According to HSE06, Co1 Cr1 P1 Pt4 [P4/mmm, #123] has a density of states within about 0.2 eV of the Fermi level of 0.368 states/eV per atom, a spin polarisation near the Fermi level of 32.55 % and a largest spin moment on one atom of 3.341 μB. According to OFR2, Ba2 Bi1 Cu4 Sn3 [P-4m2, #115] (biaxial ε_∥ = +2%, (100) plane) (remark: doubtful) has a density of states within about 0.2 eV of the Fermi level of 0.540 states/eV per atom. At the PBEsol level, PbHg3Te4 [R3m] shows a volume of 37.2 Å³ per atom. According to HSE06, Au3 S3 Te1 V1 [R3m, #160] has a computed band gap of 1.39 eV. According to BEEF-vdW, Ge3 Ru4 V1 [I4/mmm, #139] has a formation energy of -0.26 eV per atom. At the PET-MAD-S 1.6 (machine-learned potential) level, Al5 In1 N6 [P3m1, #156] (biaxial ε_∥ = -2%, (0001) plane) shows an energy relative to the unstrained cell of 11.30 meV/atom and a mean in-plane stress, positive in tension of -8.448 GPa. At the r2SCAN+SOC level, Co1 Fe1 Ta1 Ti1 [F-43m, #216] (-3% (001) biaxial strain, out-of-plane dimension fixed) shows a density of states within about 0.2 eV of the Fermi level of 0.618 states/eV per atom, a largest spin moment on one atom of 1.255 μB and a largest orbital moment on one atom, in size of 0.051 μB. At the PBEsol level, Hg4 Se1 Te4 Zn1 [Cm, #8] shows a mean distance from the Hg site to its 4 nearest neighbours of 2.784 Å. At the LDA level, Nb1 O2 P1 Sr1 [P4/mmm, #123] shows a computed band gap of 0.00 eV. According to r2SCAN, B1 Ga4 N4 Sb1 [R3m, #160] has a computed band gap of 0.00 eV. According to PBEsol+DMFT, Cl2 Cr1 F1 [Immm, #71] (+2% (001) biaxial strain, out-of-plane dimension fixed) has a largest lasting moment of a d shell in the paramagnet of 3.018 μB and a largest instantaneous moment of a d shell of 3.151 μB. At the GLLB-SC level, ordered AlP0.5Sb0.5 [I-42d, #122] (remark: doubtful) shows a mean electron effective mass of 0.33 electron masses. At the PBEsol level, Cu7 Hg3 [C2/m, #12] (uniaxially strained by +1.5% along [001]) shows a density of states within about 0.2 eV of the Fermi level of 0.275 states/eV per atom and a uniaxial stress, positive in tension of 1.262 GPa. At the HSE06 level, C4 Si1 Ta2 V1 [P3m1, #156] shows a computed band gap of 0.00 eV. At the r2SCAN level, Bi2 Co1 La4 [I4/mmm, #139] shows a volume of 32.2 Å³ per atom. At the r2SCAN+D3(BJ) level, face-centered cubic argon (under an applied pressure of 8 GPa) shows a computed band gap of 10.58 eV. In the lab, Ar (Fm-3m) at ambient pressure shows an optical gap of 12.06 eV (n=1 exciton in vacuum-ultraviolet absorption). At the MACE-MPA-0 (machine-learned potential) level, Fe3Co4Ni3 [P3m1] shows a shear modulus (Hill average) of 62.56 GPa, a Young's modulus (Hill average) of 166.4 GPa, an elastic constant C11 of 257.3 GPa, an elastic constant C12 of 142.0 GPa, an elastic constant C13 of 84.79 GPa and an elastic constant C33 of 327.8 GPa. At the HSE06+D3(BJ) level, S12 Se4 Ta1 V1 W6 [Imm2, #44] shows a net magnetic moment of 0.08 μB per atom. According to SCAN, Cl6 Cs1 V1 [F-43m, #216] has a mean electron effective mass of 2.71 electron masses. At the LDA level, Al3 Pt2 [P-3m1, #164] (uniaxially strained by -1.2% along [0001]) shows a computed band gap of 0.00 eV. According to PBEsol, fergusonite yttrium niobate (biaxial ε_∥ = -1.5%, (010) plane) has a volume of 11.9 Å³ per atom. In experiments on unstrained YNbO4 (C2/c), the volume is 12.36 Å³/atom (diffraction). According to PBEsol, B1 Sb2 Sc4 [I4/mmm, #139] has a formation energy of -0.80 eV per atom. At the PBEsol level, Al2 As1 Ga3 N1 P3 [C2221, #20] (biaxial ε_∥ = +1.5%, (001) plane) shows a volume of 18.6 Å³ per atom. At the mTASK level, orthorhombic-II hafnium oxide (biaxial ε_∥ = -1.5%, (001) plane) shows a computed smallest direct gap of 4.755 eV. As measured, unstrained HfO2 (phase not stated) has a smallest direct gap of 5.9 eV.